Computed values

Calculations on hexagonal TaWCo6 (space group P-6m2) with r2SCAN yield an E_f of 0.0 eV/atom.
With r2SCAN, we obtain for cubic CdIn (space group Fd-3m) an E_f of 0.1 eV/atom.
With rev-vdW-DF2, we obtain for Ti3CN2 (space group I4/mmm) an E_f of -1.6 eV/atom.
Calculations on rhombohedral ScAlN2 (space group R-3m) with PBEsol yield an E_f of -1.7 eV/atom.
Calculations on trigonal Ti4Al2CN (space group P-3m1) with rSCAN (remark: doubtful: it includes the strain energy of another functional's geometry) yield an E_f of -1.1 eV/atom.
With PBEsol, we obtain for TiTaCN (space group P4/mmm) an E_f of -1.2 eV/atom.
Experimentally, Mo3Ge (Pm-3n) has a formation enthalpy of -21 kJ/mol. With PBE, we obtain for A15 Mo3Ge an E_f of -0.2 eV/atom.
With PBEsol, we obtain for tetragonal PtCoNiAl3 (space group P4mm) an E_f of -0.7 eV/atom.
With PBE, we obtain for Hf2NbC2N (space group P3m1) an E_f of -1.1 eV/atom.
With PET-MAD-S 1.6 (machine-learned potential), we obtain for tetragonal WIr2Ag (space group P4/mmm) an E_f of 0.0 eV/atom.
In the lab, PdTe (P63/mmc) shows a formation enthalpy of -37.7 kJ/mol (kotulskite, 298.15 K). With r2SCAN, we obtain for kotulskite (palladium monotelluride) an E_f of -0.4 eV/atom.
Calculations on Hf3ZrN4 (space group Pm-3m) with r2SCAN yield an E_f of -1.9 eV/atom.
With PET-OMAD-S (machine-learned potential), we obtain for tetragonal AlInSe2 (space group I4/mcm) an E_f of -0.2 eV/atom.
Calculations on rhombohedral PbSnSe2 (space group R-3m) with LDA (remark: doubtful: it includes the strain energy of another functional's geometry) yield an E_f of -0.5 eV/atom.
With r2SCAN, we obtain for orthorhombic TiSiO4 (titanium orthosilicate) (space group Cmmm) an E_f of -3.1 eV/atom.
Calculations on rhombohedral Ta2Re3 (space group R-3m) with PET-OMat-S (machine-learned potential) yield an E_f of -0.2 eV/atom.
Calculations on NbCo2Cu (space group P4/mmm) with PBE yield an E_f of 0.0 eV/atom.
Calculations on orthorhombic MoWC (space group Pmn2_1) with revPBE (remark: doubtful: it includes the strain energy of another functional's geometry) yield an E_f of -0.1 eV/atom.
Calculations on trigonal SrSn2Sb2 (space group P-3m1) with PBEsol yield an E_f of -0.3 eV/atom.
With PBEsol, we obtain for cubic NaLi2Sb (space group Fm-3m) an E_f of -0.6 eV/atom.
As measured, CdSe (P63mc) has a formation enthalpy of -144.8 kJ/mol. Calculations on wurtzite cadmium selenide with PBE (remark: doubtful: it includes the strain energy of another functional's geometry) yield an E_f of -0.6 eV/atom.
Calculations on rhombohedral Ba2N (dibarium nitride) (space group R-3m) with r2SCAN yield an E_f of -0.6 eV/atom.
Calculations on TaRuRhTi (space group P4mm) with rev-vdW-DF2 yield an E_f of -0.5 eV/atom.
With LDA, we obtain for hexagonal LiAuSn (space group P6_3/mmc) (remark: doubtful: it includes the strain energy of another functional's geometry) an E_f of -0.5 eV/atom.
Experiment gives TiAg (P4/nmm) a formation enthalpy of -3.199 kJ/mol (powder, direct synthesis calorimetry). With r2SCAN, we obtain for tetragonal TiAg (space group P4/nmm) an E_f of 0.0 eV/atom.
Calculations on monoclinic SrCaMg4Sb4 (space group C2/m) with PBEsol yield an E_f of -0.7 eV/atom.
Calculations on rhombohedral TaSiGe2 (space group R-3m) with PBE (remark: doubtful: it includes the strain energy of another functional's geometry) yield an E_f of 0.3 eV/atom.
Calculations on hexagonal ScLiGe (space group P6_3mc) with r2SCAN yield an E_f of -0.7 eV/atom.
With r2SCAN, we obtain for HfVNbN3 (space group I4mm) (remark: not the ground state; doubtful) an E_f of -1.5 eV/atom.
Calculations on Zr2TiC3 (space group P-3m1) with PET-OMat-S (machine-learned potential) yield an E_f of -0.9 eV/atom.
Calculations on cubic Ba4SO3 (space group Pm-3m) with PBEsol yield an E_f of -2.3 eV/atom.
Calculations on trigonal AuAg2In (space group P3m1) with RPBE yield an E_f of 0.0 eV/atom.